DFT (PBE) predicts that ordered Mg0.25Zn0.75Se in Pmm2 has a static dielectric constant ε_0 of 9.8.
DFT (PBE) predicts that AlGaInP3 in P3m1 (remark: doubtful) has a static dielectric constant ε_0 of 12.7.
DFT (PBEsol) gives CdIn2Se4 in P-42m (-2.4% uniaxial strain along [100]) (remark: doubtful) a static dielectric constant ε_0 of 11.8.
DFT (PBEsol) gives SnMgN2 in R-3m a static dielectric constant ε_0 of 22.0.
DFT (PBEsol) gives InAl5As6 in P31m a static dielectric constant ε_0 of 12.3.
Measurements on ZnSe (F-43m) find a static permittivity of 9.2 (300 K). DFT (PBEsol) predicts that wurtzite ZnSe in P6_3mc (remark: doubtful) has a static dielectric constant ε_0 of 10.0.
DFT-LDA gives KHF2 in I4/mcm ((110) in-plane biaxial strain of +2.4%, no out-of-plane cell relaxation) a static dielectric constant ε_0 of 5.7.
Experimentally, unstrained ZrO2 (tetragonal, P42/nmc) has a static permittivity of 26 (ceramic, 298 K, at 100 kHz). DFT (PBEsol) gives ZrO2 in P4_2/nmc ((110) in-plane biaxial strain of +2%, no out-of-plane cell relaxation) a static dielectric constant ε_0 of 110.5.
Experiment gives MgF2 (P42/mnm) a static permittivity of 5 (bulk value). DFT (PBEsol) predicts that MgF2 in P3_121 has a static dielectric constant ε_0 of 3.0.
r2SCAN meta-GGA gives SnGe2Si3N8 in Pm (pressurized to 5 GPa) a static dielectric constant ε_0 of 9.7.
DFT (PBE) predicts that CuAu-ordered Ga0.5Al0.5N has a static dielectric constant ε_0 of 9.6.
In experiments on ScN (Fm-3m), the static permittivity is 29.5 (film, spectroscopic ellipsometry). DFT (PBE) gives ScN in P63mc (on the lattice of GaN) a static dielectric constant ε_0 of 11.3.
In the lab, unstrained NaNO2 (Imm2) shows a static permittivity of 8 (single crystal, 300 K, largest value). DFT (PBEsol) gives ferroelectric NaNO2 (+1.6% strain along the [001] axis, no transverse cell relaxation) a static dielectric constant ε_0 of 5.0.
As measured, unstrained SnO (tP4, P4/nmm) has a static permittivity of 9.72. PBE+D3(BJ) predicts that SnO in Pmn21 (+1% biaxial strain in the (010) plane) has a static dielectric constant ε_0 of 14.6.
DFT (PBEsol) predicts that InCuO2 in P6_3/mmc (cell parameters taken from CuGaO2) has a static dielectric constant ε_0 of 8.6.
DFT (PBE) predicts that ordered Ga0.5Al0.5P in P-4m2 (+1.6% strain along the [100] axis, no transverse cell relaxation) has a static dielectric constant ε_0 of 11.8.
In the lab, NbAlO4 (C2/m) shows a static permittivity of 12 (ceramic, microwave frequency). r2SCAN meta-GGA gives NbAlO4 in P-1 a static dielectric constant ε_0 of 16.0.
DFT (PBE) predicts that ZrPtSi in F-43m has a static dielectric constant ε_0 of 20.4.
DFT (PBEsol) predicts that CuLiS in F-43m (remark: doubtful) has a static dielectric constant ε_0 of 11.4.
DFT (PBEsol) gives MgBaOS in Cmcm a static dielectric constant ε_0 of 20.3.
Experiment gives YLaO3 (Pnma) a static permittivity of 29 (film, La2O3 and Y2O3 combined 1:1). DFT (PBEsol) gives YLaO3 in P3m1 (pressurized to 7.5 GPa) a static dielectric constant ε_0 of 18.5.
DFT (PBE) gives Li3P in P6/mmm a static dielectric constant ε_0 of 8.0.
DFT (PBEsol) gives RbBiF6 in R-3 a static dielectric constant ε_0 of 6.7.
DFT (PBE) predicts that ordered Sc0.5Ga0.5N in R-3m has a static dielectric constant ε_0 of 53.0.